DFT results

Task: estimate the PBE result for ceria (CeO2) (-1% uniaxial deformation along [110]).
Answer: E_strain 0.723 meV atom⁻¹ and uniaxial stress σ (positive in tension) -1.615 GPa

Task: estimate the r2SCAN result for Cd2SeTe in R3m.
Answer: calculated bandgap 0.64 eV

Task: estimate the vdW-DF result for TaNb2N3 in P-3m1, trigonal.
Answer: average DOS within approximately ±0.2 eV of the Fermi level 0.457 states/eV per atom

Q: What does LDA give for SiGe7 in Pmm2 (+1% biaxial strain in the (001) plane, other dimensions held)?
A: The E_strain is 2.596 meV atom⁻¹ and the average in-plane normal stress (+ tensile, − compressive) is 1.881 GPa.

Q: What does LDA give for AgInAsCl in I2_12_12_1, orthorhombic ((001) plane strained biaxially by -1.5%)?
A: The E_strain is 1.537 meV atom⁻¹ and the average in-plane normal stress (+ tensile, − compressive) is -0.552 GPa.

Q: What does PET-OMat-S (machine-learned potential) give for AgCuCl2 in P3m1 (-2.4% biaxial strain in the (0001) plane) (remark: without LO-TO splitting)?
A: The highest phonon wavenumber at q = 0 (without LO–TO splitting) is 256 1/cm.

Task: estimate the r2SCAN result for rutile iridium oxide (2 GPa).
Answer: average DOS within approximately ±0.2 eV of the Fermi level 0.467 states/eV per atom

Task: estimate the B3LYP result for anatase titanium dioxide in I4_1/amd, tetragonal.
Answer: calculated bandgap 3.91 eV
As measured, it has a band gap of 3.2 eV (anatase).

Task: estimate the MACE-MPA-0 (machine-learned potential) result for Zn2HfSnO6 in P21/c.
Answer: enthalpy of formation -2.19 eV per atom

Task: estimate the PBEsol result for β-Ge3N4 in P63/m (+1% biaxial strain in the (0001) plane).
Answer: ε⊥ (normal to the (0001) plane) -0.467 %

Q: What does PBE give for LuScTa2Se8 in Cm, monoclinic?
A: The V/N is 27.6 Å³ per atom.

Q: What does revPBE+D3(BJ) give for S in Pm-3m (remark: doubtful)?
A: The mean carrier speed at the Fermi energy is 15.05 10⁵ m/s, the isotropic shear modulus μ (Hill approximation) is 18.46 GPa, the VRH Young's modulus is 52.08 GPa, the elastic stiffness constant C11 is 153.7 GPa, the elastic stiffness constant C12 is 68.46 GPa and the Hill-averaged Poisson ratio is 0.410.
Experimentally, S (Fddd) has a Young's modulus of 19.5 GPa. Experimentally, S (amorphous, glassy) has a Poisson's ratio of 0.379 (273 K). Experimentally, S (orthorhombic, Fddd) has a shear modulus of 5.3 GPa (single crystal, 298 K, isotropic average).

Task: estimate the PBE0 result for CsRbPb2I6 in P4/mmm.
Answer: calculated bandgap 2.58 eV

Q: What does PBE give for Ca2TiCrO6 in P4/mmm, tetragonal (12 GPa)?
A: The magnetization M is 0.20 μB per atom.

Q: What does r2SCAN give for Ti3Ta3Ru4Cu2 in P-3m1, trigonal ((0001) plane strained biaxially by -2.4%) (remark: doubtful)?
A: The E_strain is 19.75 meV atom⁻¹.

Q: What does SevenNet-0 (machine-learned potential) give for Pb2TiRuO6 in I4/m?
A: The wavenumber of the lowest-lying optical phonon at the Brillouin zone centre (negative if imaginary) is -64.25 1/cm.